Computed values

r²SCAN run on Nb2TaCN2 (I4mm, #107), (110) slab, 6.6 Å film finished: mean nearest-neighbour distance = 2.133 Å, distance between the top and bottom atomic planes of the slab = 4.893 Å, shortest nearest-neighbor distance = 2.048 Å
GGA-PBEsol run on TiIrSi2, (010) surface slab, about 9 Å thick (on the ordered crystal's own axes), with Al for the outermost Si finished: electron work function = 4.35 eV
GGA-PBE run on Ge, (001) slab, 8.5 Å film, hydrogen-capped finished: electron affinity χ = 3.55 eV
GGA-PBEsol run on C15 YIr2 (Fd-3m), Cu substituting for Ir, 1 in 16 finished: substitution energy E_sub = 0.52 eV
r²SCAN run on MoSe2, vanadium incorporated on the molybdenum sublattice in a sheet, 8.33% V finished: height difference Δz between the highest and lowest atoms = 3.320 Å, average nearest-neighbor distance at the 6-coordinate dopant site = 2.484 Å, per-atom area change ΔA/A0 = -0.163 %
PBE+D3(BJ) run on Ti4S2Se3Te3 (P3m1) finished: density of states N(E) averaged over approximately EF ± 0.4 eV = 0.643 states/eV per atom
HSE06@PBE run on ZnSeO4 (P2/c), (001) surface, 4.8 Å film (remark: doubtful: the cells may differ in a second way, such as a distortion that only some of them made, so their differences needn't come from the stated change) finished: electron affinity χ = 4.77 eV
GGA-PBEsol run on ZrHf5C5N (Cm, #8) finished: ΔHf = -1.27 eV atom⁻¹
SevenNet-0+D3(BJ) (machine-learned potential) run on Cs6TeSF2 (Fm-3m, #225) finished: cell volume per atom = 36.7 Å³/atom
GGA-PBE run on ordered Sc0.5Al0.5N (Pmmn, #59), (010) slab, 6.5 Å film (remark: doubtful: it includes the strain energy of another functional's geometry) finished: E_surf = 0.97 J/m^2
r²SCAN run on MoCrC2 (P-3m1, #164), (10-10) slab, 9.7 Å film (remark: doubtful) finished: calculated band gap Eg = 0.00 eV
rev-vdW-DF2 run on PdSe2 (Pbca, #61), point defect Se_i (q = 0), 24-atom cell finished: density of states N(E) averaged over approximately EF ± 0.4 eV = 0.523 states/eV per atom
GGA-PBEsol run on ordered NiGe0.5Si0.5 (P21/m, #11), (010) slab, 8.5 Å film finished: density of states N(E) averaged over approximately EF ± 0.2 eV = 0.420 states/eV per atom
optB86b-vdW run on delta′-NbN (P63/mmc) finished: density of states N(E) averaged over approximately EF ± 0.2 eV = 0.203 states/eV per atom, avg. Fermi velocity vF = 4.470 10⁵ m/s
HSE06@PBE run on SnGeSeTe (Pmc21), sheet, 4 layers finished: calculated band gap Eg = 1.04 eV
GGA-PBE run on RuCoGaAl (P4mm, #99), (110) slab, 8.4 Å film finished: calculated band gap Eg = 0.00 eV
r²SCAN run on Cd2HgS2Se (P3m1), Al substituting for Hg, 1 in 4 (remark: doubtful) finished: substitution energy E_sub = -1.31 eV
RPBE run on ordered Sn0.5Si0.5C (P63mc, #186), (11-20) slab, 6.7 Å film finished: IP = 4.74 eV
r²SCAN run on In3As2Sb (I-4m2, #119), (100) slab, 4.4 Å film finished: electron affinity χ = 3.70 eV
SevenNet-l3i5 (machine-learned potential) run on theta-Al2O3 (C2/m), (100) surface, 22.9 Å film finished: E_surf = 0.64 J/m^2 [lab value: Al2O3 (phase not stated): mean surface energy 0.905 J/m² (face)]
SevenNet-0 (machine-learned potential) run on rock-salt GaN (Fm-3m), (001) surface, 12.7 Å film finished: E_surf = 0.56 J/m^2
PET-OMAD-S (machine-learned potential) run on KInS2 (I-42d, #122) (remark: without LO-TO splitting) finished: highest phonon wavenumber at q = 0 (without LO–TO splitting) = 336 cm^-1
GGA-PBE run on hexagonal close-packed Zn, (0001) slab, 10.2 Å film finished: electron work function = 4.22 eV [lab value: work function 4.4 eV (single crystal, (0001) face, photoemission)]
HSE run on Si2N2O (Cmc21) finished: calculated band gap Eg = 6.39 eV
GGA-PBEsol run on Ta2WMo2 (I4mm), Pb substituting for Ta (next to 4 Mo and 4 W), 10% Pb finished: lattice parameter a = 3.196 Å, c-axis length = 16.06 Å, average nearest-neighbor distance at the 8-coordinate dopant site = 2.849 Å, ΔV/V (per-atom volumes) = 1.233 %
GGA-PBE run on ordered Ga0.5Al0.5As (R3m, #160), point defect V_Al (q = 0) (site 1 of 2), 32-atom cell, from the pure elements (remark: doubtful) finished: E_form = 3.62 eV
r²SCAN run on ScNi2 (Fd-3m, #227), point defect Sc_Ni (q = 0), 24-atom cell, Ni-rich finished: E_form = 2.94 eV
r²SCAN run on KTaO3 (R-3, #148) finished: cell volume per atom = 15.3 Å³/atom [lab value: KTaO3 (Pm-3m): volume 12.69 Å³/atom (298 K, diffraction)]
PBE+U run on Na2NiAlF7 weberite, point defect Li_i (q = 0), 44-atom cell (remark: doubtful: the moment doesn't fit the electron count, so bands are partly filled on this k-mesh) finished: total spin moment per cell = 7.108 μ_B, maximum local spin moment = 1.655 μ_B
GGA-PBE run on GeSe, point defect Sb_Se in a sheet, 1 in 18 finished: electron work function = 4.59 eV
PET-OMAD-S (machine-learned potential) run on antifluorite Mg2Sn (Fm-3m, #225), (110) slab, 7.1 Å film finished: E_surf = 0.67 J/m^2
LAK run on ordered Hf0.75Ti0.25O2 (C222, #21) (remark: doubtful: it includes the strain energy of another functional's geometry) finished: enthalpy of mixing ΔH_mix from the I41/amd end members TiO2 and HfO2 = 14.52 meV atom⁻¹